Computed values

## ordered Sc0.6Ga0.4N in Immm
HSE06 hybrid DFT results
computed bandgap energy: 1.99 eV

## AgTmSe2 in P212121, (001) face, 6.8 Å thick film
DFT (PBEsol) results
computed bandgap energy: 0.00 eV

## CrK3H6 in Fm-3m
HSE06 hybrid DFT results
computed bandgap energy: 4.74 eV

## MoMgBa2O6 in Fm-3m
HSE06 hybrid DFT results
computed bandgap energy: 3.57 eV
observed: band gap = 2.7 eV (powder, diffuse reflectance)

## ScSbTe in I4/mmm, (100) surface, 10.3 Å film
DFT (PBEsol) results
computed bandgap energy: 0.00 eV

## Al4RhIr, film, in (010) orientation,, approximately 7 Å thick, indexed in the ordered unit cell, with Pt on the outermost Al sites
HISS results
computed bandgap energy: 0.00 eV

## CdSiAsP in I212121
GW (G0W0@r2SCAN) results
computed bandgap energy: 1.80 eV

## WNbGe2Si2 in C2/m, (100) face, 16.3 Å thick film
optB88-vdW results
computed bandgap energy: 0.00 eV

## C49 zirconium disilicide
HSE12s results
computed bandgap energy: 0.00 eV
observed: band gap = 0 eV (metallic, no gap)

## Sc5YC2 in C2/m
HSEsol results
computed bandgap energy: 0.00 eV

## In5PAsSb3 in Imm2, (010) face, 4.5 Å thick film
HSE06 hybrid DFT results
computed bandgap energy: 1.41 eV

## Ag8As in I4/mmm, (100) face, 13.0 Å thick film
HSE06 hybrid DFT results
computed bandgap energy: 0.00 eV